Simulation summary

Cu₃NbSe₂S₂ [No. 35] was studied in r2SCAN, where its D_calc equals 4.850 g/cm3, its average nearest-neighbour interatomic distance equals 2.352 Å, its a equals 7.761 Å, its lattice parameter b equals 8.009 Å, its unit-cell parameter c equals 5.570 Å and its Nb-site bond length averaged over the 4 nearest neighbours equals 2.376 Å.

In experiments on LiAl (δ, cubic, Fd-3m), the density is 1.725 g/cm³. Within PBEsol, LiAl (lithium aluminide) [No. 123] is found to have a D_calc of 1.857 g/cm3, an average nearest-neighbour interatomic distance of 2.702 Å, an a of 3.068 Å, a unit-cell parameter c of 3.222 Å and an Al-site bond length averaged over the 8 nearest neighbours of 2.702 Å.

Experiment gives unstrained CsCdF3 (perovskite (cubic), Pm-3m) a density of 5.639 g/cm³ (298 K, X-ray). cubic perovskite CsCdF3 [Pm-3m] (-2% uniaxial strain along [110]) was studied in PBEsol, where its D_calc equals 5.654 g/cm3, its average nearest-neighbour interatomic distance equals 2.403 Å, its shortest center-to-vertex distance in the Cs coordination polyhedron equals 3.098 Å, its longest center-to-vertex distance in the Cs coordination polyhedron equals 3.194 Å and its mean ε_trans equals 0.686 %.

Within PBEsol, Ag₄LiF₅ [No. 166] is found to have a D_calc of 7.117 g/cm3, an average nearest-neighbour interatomic distance of 2.321 Å, an a of 2.989 Å, a unit-cell parameter c of 48.26 Å and an Ag-site bond length averaged over the 6 nearest neighbours of 2.450 Å.

In experiments on BaZrO3 (Pm-3m), the density is 6.26 g/cm³ (cubic, theoretical density) and a = 4.19 Å. cubic BaZrO3 [Pm-3m] (started as Amm2) was studied in PBEsol, where its D_calc equals 6.285 g/cm3, its average nearest-neighbour interatomic distance equals 2.263 Å, its a equals 4.181 Å and its shortest interatomic distance involving Zr equals 2.090 Å.

When SiO2 (P42/mnm) is measured, the density is 4.287 g/cm³ (stishovite) and a = 4.179, c = 2.665 Å (powder). stishovite (silica) [No. 136] was studied in PBE, where its D_calc equals 4.128 g/cm3, its average nearest-neighbour interatomic distance equals 1.774 Å, its a equals 4.238 Å, its unit-cell parameter c equals 2.691 Å and its shortest interatomic distance involving Si equals 1.774 Å.

Within PBEsol, HfTaCrN₃ [No. 44] is found to have a D_calc of 12.30 g/cm3, an average nearest-neighbour interatomic distance of 2.119 Å, an a of 3.063 Å, a lattice parameter b of 4.359 Å, a unit-cell parameter c of 9.170 Å and a Cr-site bond length averaged over the 6 nearest neighbours of 2.141 Å.

LaLuAl2O6 [Pmma] (Pmma order with 67% unlike pairs) was studied in PBE, where its D_calc equals 7.231 g/cm3, its average nearest-neighbour interatomic distance equals 1.989 Å, its a equals 7.522 Å, its lattice parameter b equals 5.313 Å and its unit-cell parameter c equals 5.331 Å.

In the lab, GeSe2 (orthorhombic) shows a density of 4.345 g/cm³. GeSe₂ (germanium diselenide) [No. 180] was studied in r2SCAN, where its D_calc equals 3.678 g/cm3, its average nearest-neighbour interatomic distance equals 2.386 Å, its a equals 6.941 Å, its unit-cell parameter c equals 7.484 Å and its Se-site bond length averaged over the 2 nearest neighbours equals 2.386 Å.

Ca₂TiNbO₆ [No. 123] was studied in PBEsol, where its D_calc equals 4.383 g/cm3, its average nearest-neighbour interatomic distance equals 2.113 Å, its a equals 5.529 Å, its unit-cell parameter c equals 3.928 Å and its Ca-site bond length averaged over the 12 nearest neighbours equals 2.769 Å.

Within PBEsol, ordered PbS₀.₂Se₀.₈ [No. 166] is found to have a D_calc of 8.259 g/cm3, an average nearest-neighbour interatomic distance of 3.022 Å, an a of 4.286 Å, a unit-cell parameter c of 52.48 Å and a Pb-site bond length averaged over the 6 nearest neighbours of 3.031 Å.

Hf₂TiSiO₈ [No. 35] was studied in PBEsol, where its D_calc equals 7.282 g/cm3, its average nearest-neighbour interatomic distance equals 1.891 Å, its a equals 6.479 Å, its lattice parameter b equals 6.531 Å, its unit-cell parameter c equals 6.046 Å and its Hf-site bond length averaged over the 6 nearest neighbours equals 2.062 Å.

Within rev-vdW-DF2, CdMg5S6 [Cmm2] is found to have a D_calc of 2.898 g/cm3, an average nearest-neighbour interatomic distance of 2.589 Å, an a of 6.709 Å, a lattice parameter b of 19.69 Å, a unit-cell parameter c of 3.698 Å and a Mg-site bond length averaged over the 4 nearest neighbours of 2.636 Å.

When TiAs (P63/mmc) is measured, a = 3.64, c = 6.15 Å (β, NiAs type). Within PBE, NiAs-type titanium arsenide is found to have a D_calc of 5.734 g/cm3, an average nearest-neighbour interatomic distance of 2.610 Å, an a of 3.663 Å, a unit-cell parameter c of 6.122 Å and a Ti-site bond length averaged over the 8 nearest neighbours of 2.723 Å.

Within r2SCAN, TaMoCo₆ [No. 187] is found to have a D_calc of 11.46 g/cm3, an average nearest-neighbour interatomic distance of 2.459 Å, an a of 5.087 Å, a unit-cell parameter c of 4.077 Å and a Mo-site bond length averaged over the 12 nearest neighbours of 2.542 Å.

Within r2SCAN, CaPbTi₂O₆ [No. 25] is found to have a D_calc of 5.650 g/cm3, an average nearest-neighbour interatomic distance of 1.969 Å, an a of 3.757 Å, a lattice parameter b of 7.605 Å, a unit-cell parameter c of 4.516 Å and a Ti-site bond length averaged over the 6 nearest neighbours of 2.057 Å.

PbZnSSe [No. 156] was studied in PBEsol, where its D_calc equals 5.941 g/cm3, its average nearest-neighbour interatomic distance equals 2.503 Å, its a equals 3.897 Å, its unit-cell parameter c equals 8.150 Å and its Pb-site bond length averaged over the 4 nearest neighbours equals 2.932 Å.

GaSnTe₂ [No. 123] was studied in r2SCAN, where its D_calc equals 6.359 g/cm3, its average nearest-neighbour interatomic distance equals 3.069 Å, its a equals 4.344 Å, its unit-cell parameter c equals 6.137 Å and its Ga-site bond length averaged over the 6 nearest neighbours equals 3.071 Å.

FeCu [No. 141] was studied in PBE, where its D_calc equals 8.387 g/cm3, its average nearest-neighbour interatomic distance equals 2.536 Å, its a equals 3.682 Å and its Fe-site bond length averaged over the 12 nearest neighbours equals 2.558 Å.

As measured, SnS2 (P-3m1) has a density of 4.5 g/cm³ (288 to 298 K). Within PBEsol, SnS2 [P42/mnm] is found to have a D_calc of 4.353 g/cm3, an average nearest-neighbour interatomic distance of 2.514 Å, an a of 6.077 Å, a unit-cell parameter c of 3.777 Å and a S-site bond length averaged over the 3 nearest neighbours of 2.555 Å.

RbAu₃BrICl₂ [No. 123] was studied in PBEsol, where its D_calc equals 7.367 g/cm3, its average nearest-neighbour interatomic distance equals 2.802 Å, its a equals 5.603 Å and its Au-site bond length averaged over the 6 nearest neighbours equals 3.009 Å.

Within PBE, ZrPtNiSi₂ [No. 119] is found to have a D_calc of 8.840 g/cm3, an average nearest-neighbour interatomic distance of 2.459 Å, an a of 3.862 Å, a unit-cell parameter c of 10.11 Å and a Pt-site bond length averaged over the 4 nearest neighbours of 2.373 Å.

Experiment gives NaFeO2 (phase not stated) a density of 4.05 g/cm³. Within PBE, NaFeO2 [C2/m] is found to have a D_calc of 4.236 g/cm3, an average nearest-neighbour interatomic distance of 2.128 Å, an a of 5.373 Å, a lattice parameter b of 3.013 Å, a unit-cell parameter c of 5.667 Å and a β angle of the conventional unit cell of 108.7 °.

Within PBE, SrPbAl₄Te₈ [No. 89] is found to have a D_calc of 5.038 g/cm3, an average nearest-neighbour interatomic distance of 2.774 Å, an a of 8.333 Å, a unit-cell parameter c of 6.758 Å and a Sr-site bond length averaged over the 8 nearest neighbours of 3.527 Å.

Within PBE, Ni₂AlSe₂ [No. 139] is found to have a D_calc of 5.673 g/cm3, an average nearest-neighbour interatomic distance of 2.533 Å, an a of 3.702 Å, a unit-cell parameter c of 12.91 Å and an Al-site bond length averaged over the 8 nearest neighbours of 3.137 Å.

In the lab, Ba3Cd2As4 (C2/m) shows a = 17.089, b = 4.608, c = 7.304 Å (single crystal, 296 K, single-crystal X-ray diffraction, on the paper's own axes). Ba₃Cd₂As₄ [No. 12] was studied in PBE, where its D_calc equals 5.616 g/cm3, its average nearest-neighbour interatomic distance equals 2.927 Å, its a equals 17.29 Å, its lattice parameter b equals 4.650 Å, its unit-cell parameter c equals 7.428 Å and its β angle of the conventional unit cell equals 112.0 °.

Cr₃TlB₄ [No. 47] was studied in PBEsol, where its D_calc equals 8.651 g/cm3, its average nearest-neighbour interatomic distance equals 2.011 Å, its a equals 2.913 Å, its lattice parameter b equals 2.922 Å, its unit-cell parameter c equals 9.102 Å and its Tl-site bond length averaged over the 2 nearest neighbours equals 2.764 Å.

Within PBEsol, Na₆Te₂O₈FCl [No. 225] is found to have a D_calc of 3.095 g/cm3, an average nearest-neighbour interatomic distance of 2.068 Å and an a of 10.73 Å.

ordered Mg₀.₅Zn₀.₅Al₂O₄ [No. 216] ((001) in-plane biaxial strain of +2.25%) was studied in PBE, where its D_calc equals 3.886 g/cm3, its average nearest-neighbour interatomic distance equals 1.927 Å, its shortest center-to-vertex distance in the O coordination polyhedron equals 1.916 Å, its longest center-to-vertex distance in the O coordination polyhedron equals 1.990 Å and its out-of-plane strain normal to (001) equals -2.440 %.

In experiments on GeO2 (P42/mnm), the density is 6.24 g/cm³ (tetragonal) and a = 4.396, c = 2.863 Å (tetragonal). Within PBE, rutile GeO2 [P42/mnm] is found to have a D_calc of 5.928 g/cm3, an average nearest-neighbour interatomic distance of 1.903 Å, an a of 4.488 Å, a unit-cell parameter c of 2.911 Å and a shortest interatomic distance involving Ge of 1.903 Å.

Within r2SCAN, Cs2AuPI6 [P4/mmm] is found to have a D_calc of 5.325 g/cm3, an average nearest-neighbour interatomic distance of 3.062 Å, an a of 5.674 Å, a unit-cell parameter c of 12.16 Å and a P-site bond length averaged over the 6 nearest neighbours of 2.822 Å.

In the lab, ZrN (Fm-3m) shows a density of 7.29 g/cm³ and a = 4.578 Å (fcc). Within PBE, rock-salt ZrN [Fm-3m] is found to have a D_calc of 7.255 g/cm3, an average nearest-neighbour interatomic distance of 2.292 Å, an a of 4.584 Å and a Zr-site bond length averaged over the 6 nearest neighbours of 2.292 Å.